DFT results

| crystal | space group | case | functional | result | experiment |
|---|---|---|---|---|---|
| wurtzite CdTe | - | - | PET-MAD-S 1.6+D3(BJ) (machine-learned potential) | stiffness matrix element C44 10.54 GPa; isotropic Poisson ratio (VRH) 0.355; longitudinal sound velocity vl (polycrystalline) 3.147 km/s; aggregate shear-wave velocity VS 1.492 km/s; Debye characteristic temperature from elastic data 153.5 K | CdTe (F-43m): longitudinal speed of sound 3.08 km/s, Debye temperature 158 K; CdTe (zincblende, F-43m): Poisson's ratio 0.41, transverse speed of sound 1.7 km/s (300 K) |
| rhombohedral ordered Ga0.4Al0.6P0.4As0.6 | R3m | - | MACE-MPA-0 (machine-learned potential) | stiffness matrix element C44 33.48 GPa | - |
| rhombohedral In4Al3P7 | R3m | - | GFN1-xTB (tight binding) | stiffness matrix element C44 25.43 GPa; isotropic Poisson ratio (VRH) 0.319; empirical-model Hv 4.269 GPa; longitudinal sound velocity vl (polycrystalline) 5.354 km/s; aggregate shear-wave velocity VS 2.760 km/s; Debye characteristic temperature from elastic data 318.1 K | - |
| hexagonal MgZrHg6 | P-6m2 | - | PET-OMat-S (machine-learned potential) | stiffness matrix element C44 14.93 GPa; isotropic Poisson ratio (VRH) 0.431 | - |
| NiZnInAs | P3m1 | - | SevenNet-0 (machine-learned potential) | stiffness matrix element C44 10.65 GPa; isotropic Poisson ratio (VRH) 0.424; longitudinal sound velocity vl (polycrystalline) 3.705 km/s; aggregate shear-wave velocity VS 1.346 km/s; Debye characteristic temperature from elastic data 174.0 K | - |
| dhcp Al | P63/mmc | started as P63/mmc | PET-MAD-S 1.6 (machine-learned potential) | stiffness matrix element C44 25.32 GPa; isotropic Poisson ratio (VRH) 0.336; longitudinal sound velocity vl (polycrystalline) 6.769 km/s; aggregate shear-wave velocity VS 3.365 km/s; Debye characteristic temperature from elastic data 446.3 K | Al (Fm-3m): Poisson's ratio 0.34 (bulk), longitudinal speed of sound 6350 m/s (ultrasonic), transverse speed of sound 3111 m/s, or 3.111 km/s (293 K); Al (fcc, Fm-3m): Debye temperature 390 K (calorimetric) |
| trigonal CuCoNiAl3 | P3m1 | - | PET-OMat-S (machine-learned potential) | stiffness matrix element C44 54.82 GPa; isotropic Poisson ratio (VRH) 0.317; longitudinal sound velocity vl (polycrystalline) 6.250 km/s; aggregate shear-wave velocity VS 3.235 km/s; Debye characteristic temperature from elastic data 467.6 K | - |
| hexagonal VSiC2 | P63mc | - | PET-OMAD-S (machine-learned potential) | stiffness matrix element C44 71.05 GPa | - |
| trigonal Cd6S3Se2Te | P3m1 | - | SevenNet-l3i5 (machine-learned potential) | stiffness matrix element C44 12.40 GPa | - |
| rhombohedral AlInO3 | R32 | - | SevenNet-0 (machine-learned potential) | stiffness matrix element C44 68.55 GPa; isotropic Poisson ratio (VRH) 0.317; longitudinal sound velocity vl (polycrystalline) 6.948 km/s; aggregate shear-wave velocity VS 3.595 km/s; Debye characteristic temperature from elastic data 540.1 K | - |
| In2PAs | P-4m2 | - | GFN1-xTB (tight binding) | stiffness matrix element C44 21.93 GPa; isotropic Poisson ratio (VRH) 0.370; empirical-model Hv 2.591 GPa; longitudinal sound velocity vl (polycrystalline) 4.033 km/s; aggregate shear-wave velocity VS 1.833 km/s; Debye characteristic temperature from elastic data 204.4 K | - |
| L12 PtPd3 | Pm-3m | - | GGA-PBE | stiffness matrix element C44 71.65 GPa; isotropic Poisson ratio (VRH) 0.375; longitudinal sound velocity vl (polycrystalline) 4.306 km/s; aggregate shear-wave velocity VS 1.926 km/s; Debye characteristic temperature from elastic data 260.4 K | - |
| rhombohedral ordered Sn0.1Ge0.2Si0.7 | R3m | - | PET-OMat-S (machine-learned potential) | stiffness matrix element C44 44.04 GPa | - |
| wurtzite InAs | P63mc | - | GFN1-xTB (tight binding) | stiffness matrix element C44 11.04 GPa; isotropic Poisson ratio (VRH) 0.382; empirical-model Hv 2.064 GPa; longitudinal sound velocity vl (polycrystalline) 3.571 km/s; aggregate shear-wave velocity VS 1.562 km/s; Debye characteristic temperature from elastic data 172.7 K | InAs (F-43m): Poisson's ratio 0.282 (isotropic average of measured elastic constants), longitudinal speed of sound 4.2 km/s, transverse speed of sound 2.35 km/s, Debye temperature 249 K (bulk value); InAs (zincblende, F-43m): Knoop hardness 374 kgf/mm² (300 K) |
| trigonal BeZn3S4 | P3m1 | - | PET-OMAD-S (machine-learned potential) | stiffness matrix element C44 32.06 GPa; isotropic Poisson ratio (VRH) 0.298; longitudinal sound velocity vl (polycrystalline) 5.779 km/s; aggregate shear-wave velocity VS 3.101 km/s; Debye characteristic temperature from elastic data 393.6 K | - |
| cubic RuLiGa2 | Fm-3m | - | GGA-PBEsol | stiffness matrix element C44 95.48 GPa; isotropic Poisson ratio (VRH) 0.338 | - |